DFT results

According to DFT (LDA), AlMg2Si2 (space group Immm) (-1.6% axial strain in the [010] direction) has a V/N of 18 Å^3/atom.
According to DFT (LDA), CrLiCs2H6 (space group P-3m1) (at the lattice parameters of Rb2LiCrH6) has a maximum spin magnetic moment on a single atom of 2.810 Bohr magnetons.
According to PET-OMat-S (machine-learned potential), InCs2Cl5 (space group P4/mmm) (uniaxial ε_[100] = +1%, ε⊥ = 0) has a ΔE vs. the undeformed cell of 0.187 meV per atom and a stress along the uniaxial loading direction (positive for tension) of 0.156 GPa.
According to DFT-r2SCAN, Pd4Pt3 (space group R3) has a B0 of 222 GPa.
At the PBEsol+SOC level, Mn (space group Im-3m) (at 10 GPa) (remark: doubtful) shows a magnetization M of 0.5 μ_B/atom.
At the rev-vdW-DF2+SOC level, MnS2 (space group P-3m1) (+3.6% isotropic strain within the (0001) plane) shows a magnetization M of 1.0 μ_B/atom.
According to DFT-r2SCAN, Ga3Sc2YN6 (space group Cm) (remark: doubtful: it includes the strain energy of another functional's geometry) has a formation energy per atom of -1.1 eV atom⁻¹.
At the DFT-r2SCAN level, stannite CdCu2SiTe4 (space group I-42m) (-1.2% isotropic strain within the (110) plane) shows a V/N of 28 Å^3/atom.
At the DFT-r2SCAN level, Sr2CdZnO2Te2 (space group P3m1) shows a V/N of 25 Å^3/atom.
At the DFT-HSE06 level, NbW2 (space group Fd-3m) shows a calculated band gap of 0.0 eV.
According to DFT-PBEsol, InAg6Sb (space group I4/mmm) has an elastic constant C33 of 142.7 GPa, an elastic constant C44 of 39.16 GPa, a polycrystalline Poisson's ratio ν (Hill average) of 0.396, a polycrystalline longitudinal sound velocity of 3.549 km/s, a speed of sound (shear waves, polycrystal) of 1.474 km/s and a θD from the mean sound velocity of 187.6 K.
According to r2SCAN+rVV10, InSn3 (space group I-42d) has an average DOS within approximately ±0.2 eV of the Fermi level of 0.403 states/eV per atom.
At the DFT-HSE06 level, CaSi2 (space group I41/amd) shows an average DOS within approximately ±0.2 eV of the Fermi level of 0.220 states/eV per atom.
At the DFT-r2SCAN level, SnCs3Sb3 (space group Cm) shows an average of the 3 shortest interatomic distances from the Sn site of 2.921 angstrom.
At the DFT-r2SCAN level, Sc3HfCo4 (space group Pmmm) (spins alternating (010) planes) shows an average DOS within approximately ±0.4 eV of the Fermi level of 0.525 states/eV per atom and a maximum spin magnetic moment on a single atom of 0.893 Bohr magnetons.
At the GFN1-xTB (tight binding) level, MoW3S8 (space group Imm2) (-3% isotropic strain within the (010) plane) (remark: doubtful: it relaxed to a cell whose proportions differ from the given one's by over 8%) shows a hole effective mass mh* harmonically averaged over directions of 0.982 mₑ, a ΔE vs. the undeformed cell of 23.04 meV per atom and an average in-plane stress (σxx + σyy)/2 (tensile > 0) of -7.577 GPa.
According to optB88-vdW+U+SOC, EuCu2Al (space group R-3m) has a magnetization M of 1.8 μ_B/atom.
At the DFT-PBEsol level, MnPSiO (space group Pmc21) shows a V/N of 15 Å^3/atom.
At the DFT-PBEsol level, PdPtCaGe2 (space group I-4m2) shows a B0 of 102 GPa.
At the DFT-PBEsol level, MgSn3 (space group Pm-3m) (remark: doubtful) shows a Fermi velocity averaged over the Fermi surface of 8.247 10⁵ m/s.
According to MACE-MPA-0 (machine-learned potential), ZnCoBa2O2S2 (space group P3m1) (+1.2% isotropic strain within the (0001) plane) has a V/N of 22 Å^3/atom.
According to DFT-r2SCAN, SrC2 (space group P-1) has a V/N of 19 Å^3/atom. As measured, SrC2 (I4/mmm) has a volume of 19.09 Å³/atom (diffraction).
According to optB86b-vdW, Pb2Pd2Sr (space group P4/nmm) (at the lattice parameters of SrPd2Sn2) has a calculated band gap of 0.0 eV.
According to DFT-r2SCAN, GaSb2Se (space group R3m) (remark: doubtful: it relaxed to a cell whose proportions differ from the given one's by over 8%) has an average DOS within approximately ±0.2 eV of the Fermi level of 0.387 states/eV per atom, a Fermi velocity averaged over the Fermi surface of 5.062 10⁵ m/s and an E − E(C2/m) of 82.89 meV per atom.